Simulation summary

Calculations on a sheet of C with rSCAN (remark: doubtful) yield a work function of 4.39 eV. With EAM (force field), we obtain for TaWMo4 [Cmme] (2 + 2 superlattice) a bulk modulus of 262 GPa. Calculations on HCdOBr [P63mc] with PBEsol yield a volume of 16.0 Å³ per atom. With HSE06@PBE, we obtain for a 2D sheet of AsSbSe2Te (remark: doubtful) a calculated smallest direct gap of 1.466 eV. Calculations on ordered HgS0.75Se0.25 [No. 38] with PET-OMat-S (machine-learned potential) yield a formation energy of -0.14 eV per atom. Calculations on NbWS2Se2 [Pm] with r2SCAN+D3(BJ) yield a density of states within about 0.4 eV of the Fermi level of 0.406 states/eV per atom. With vdW-DF-C09, we obtain for a sheet of MoSSe (two layers, parallel, S over a hollow) (remark: doubtful) an electron affinity of 3.78 eV. Calculations on NiPtPd2Si4 [No. 2] (2 + 2 superlattice) with PBE yield a density of states within about 0.4 eV of the Fermi level of 0.293 states/eV per atom. With PBE+D3(BJ), we obtain for a 2D sheet of indium monosulfide (InS) a calculated band gap of 1.87 eV. With PET-OMat-S (machine-learned potential), we obtain for YAl2Ge2 [P-3m1] a volume of 21.1 Å³ per atom. As measured, it has a volume of 20.52 Å³/atom (diffraction). Calculations on ordered Hf0.25Ti0.25Zr0.5N [No. 25] (2 + 2 superlattice) with PBE yield a density of states within about 0.4 eV of the Fermi level of 0.295 states/eV per atom. With LDA, we obtain for Mg3Sn3S4Se2 [P2/m] (1 + 1 superlattice) (remark: doubtful: it includes the strain energy of another functional's geometry) a formation energy of -0.87 eV per atom. With PBE, we obtain for Mg2RbAgF6 [No. 123] (1 + 1 superlattice) a shear modulus (Hill average) of 36.45 GPa, a Young's modulus (Hill average) of 93.48 GPa, a Poisson's ratio (Hill average) of 0.282, a longitudinal speed of sound in a polycrystal of 5.199 km/s, a transverse speed of sound in a polycrystal of 2.863 km/s and an elastic Debye temperature of 401.0 K. With PBE+D3(BJ), we obtain for a sheet of TaS2 (two layers, parallel, S over Ta) a work function of 5.06 eV. With HSEsol, we obtain for a sheet of MoSTe (two layers, turned 180°, S over Te) a calculated smallest direct gap of 0.808 eV. Calculations on a 2D sheet of tin diselenide (SnSe2) (two layers, parallel, Se over Sn) with LDA yield a binding energy of the two layers of 0.161 J/m².